DFT results

Within r2SCAN, the (001) surface of Pt6Cu5Sb (Immm) (11.9 Å film) is found to have a density of electronic states g(E) within roughly 0.2 eV on either side of the Fermi level of 0.429 states/eV per atom.
Within PBEsol+SOC, the (001) surface of V2Ni3 (Cmcm) (4.1 Å film) is found to have a net spin moment of 0.18 μB/atom.
Within r2SCAN, a 2D sheet of In$_{2}$Si$_{2}$TeS$_{5}$ is found to have a reciprocal of the direction-averaged inverse hole effective mass of 0.565 mₑ.
Within PBEsol, the (110) surface of TiRu5Al4 (P4/mmm) (8.5 Å film) is found to have a density of electronic states g(E) within roughly 0.2 eV on either side of the Fermi level of 0.899 states/eV per atom.
Within r²SCAN-L, monoclinic Ge$_{2}$ZrF$_{8}$ (C2/m, No. 12) (remark: doubtful: it includes the strain energy of another functional's geometry) is found to have a heat of formation of -2.86 eV per atom.
A V$_{Se}^{×}$ center (site 2 of 2) in monoclinic Ba$_{2}$SiSSe$_{3}$ (P2$_{1}$/m, No. 11) (28-atom cell, chemical potentials of the pure elements) was studied in HSE06 (remark: doubtful: it includes the strain energy of another functional's geometry), where its formation enthalpy equals 2.58 eV.
Within r2SCAN, tetragonal strontium calcium bismuth sulfide Sr$_{2}$Ca$_{2}$Bi$_{2}$S (I4/mmm, No. 139) is found to have a cell parameter a of 5.226 angstrom, a c-axis lattice parameter of 17.43 angstrom, a theoretical density of 4.921 g/cm^3, an average nearest-neighbour interatomic distance of 2.954 angstrom and a smallest interatomic separation of 2.613 angstrom.
Within HSE06, the (100) tetragonal cadmium zinc telluride Cd$_{4}$ZnTe$_{5}$ surface (I-4, No. 82) (thickness t = 15.2 Å) is found to have a calculated bandgap of 1.61 eV. When Cd0.8Zn0.2Te (alloy, F-43m) is measured, the optical gap is 1.57 eV (300 K, transmission cut-on energy, optical transmission).
monoclinic lanthanum nickel silicide La$_{2}$Ni$_{3}$Si$_{2}$ (C2/m, No. 12) was studied in r2SCAN, where its cell volume per atom equals 17.8 Å³/atom. Experiment gives La2Ni3Si2 (P21/c) a volume of 18.65 Å³/atom (293 K, diffraction).
Within PBEsol, the (100) surface of Ca2PtO4 (Pbam) (14.3 Å film) is found to have an electron affinity (EA) of 3.69 eV.
orthorhombic zinc phosphide ZnP$_{2}$ (Pna2$_{1}$, No. 33) was studied in MS-PBEl (remark: doubtful: it includes the strain energy of another functional's geometry), where its heat of formation equals -0.23 eV per atom. In experiments on ZnP2 (phase not stated), the formation enthalpy is -101.7 kJ/mol (298 K, relative to white phosphorus).
A Rh$_{Ti}$ center in C54 TiSi$_{2}$ (Fddd, No. 70) (doped with 12.5% rhodium) was studied in SOGGA, where its density of electronic states g(E) within roughly 0.4 eV on either side of the Fermi level equals 0.390 states/eV per atom.
tetragonal chromium zinc gallium sulfide Cr$_{4}$ZnGaS$_{8}$ (I-4m2, No. 119) was studied in HSE06, where its density of electronic states g(E) within roughly 0.4 eV on either side of the Fermi level equals 0.281 states/eV per atom, its spin polarization near E$_{F}$ equals 68.36 % and its maximum atom-resolved spin moment equals 3.061 Bohr magnetons.
Within vdW-DF-cx, tetragonal CuC$_{4}$N$_{6}$ (P4$_{2}$/mnm, No. 136) is found to have a net spin moment of 0.09 μB/atom.
A V$_{Rh}^{×}$ center (next to 10 Mg) in triclinic Mg$_{9}$LaRh$_{3}$ intermetallic (P-1, No. 2) (26-atom host supercell) was studied in HSE06, where its density of electronic states g(E) within roughly 0.4 eV on either side of the Fermi level equals 0.472 states/eV per atom.
the (100) tetragonal cesium thallium chloride Cs$_{2}$TlCl$_{5}$ surface (I4mm, No. 107) (thickness t = 11.6 Å) was studied in PBEsol, where its surface energy γ equals 0.09 J m-2.
the (010) monoclinic HfTiSiGe surface (P2$_{1}$/m, No. 11) (thickness t = 5.5 Å) was studied in r2SCAN, where its work function φ equals 3.97 eV.
The (110) surface of InGaAlP3 (Cmc21) (3.9 Å film) was studied in HISS, where its VBM depth below vacuum equals 6.46 eV.
Within PBEsol, a Co$_{Ge}$ center in tetragonal manganese gallium germanide MnGaGe (P4/nmm, No. 129) (1 out of 8) is found to have a cell parameter a of 3.845 angstrom, a c-axis lattice parameter of 5.797 angstrom, a mean dopant-site bond length (CN = 9) of 2.474 angstrom and a volumetric strain based on volume per atom of -0.967 %.
A Nb$_{Ti}$ center in monoclinic titanium nickel telluride TiNi$_{2}$Te$_{3}$ (P2$_{1}$/m, No. 11) (1 out of 4) was studied in rev-vdW-DF2 (remark: doubtful: it includes the strain energy of another functional's geometry), where its energy of substitution equals 0.65 eV.
Within rVV10, Pt4S4Se3Te (P3m1) is found to have a density of electronic states g(E) within roughly 0.4 eV on either side of the Fermi level of 0.259 states/eV per atom.
monoclinic calcium lead bromide CaPb$_{2}$Br$_{6}$ (C2/m, No. 12) was studied in rVV10, where its cell volume per atom equals 33.9 Å³/atom.
A Li$_{Ag}$ center (next to 10 Ag and 2 Al) in monoclinic Ag$_{2}$Al intermetallic (P2/m, No. 10) (1 out of 16) was studied in HSE06 (remark: doubtful), where its density of electronic states g(E) within roughly 0.4 eV on either side of the Fermi level equals 0.232 states/eV per atom.
monoclinic tin lead selenide SnPb$_{2}$Se$_{4}$ (Cm, No. 8) was studied in rVV10, where its theoretical density equals 6.658 g/cm^3, its average nearest-neighbour interatomic distance equals 2.874 angstrom, its cell parameter a equals 25.99 angstrom, its lattice constant b equals 4.387 angstrom, its c-axis lattice parameter equals 7.626 angstrom and its β angle of the conventional unit cell equals 103.0 °.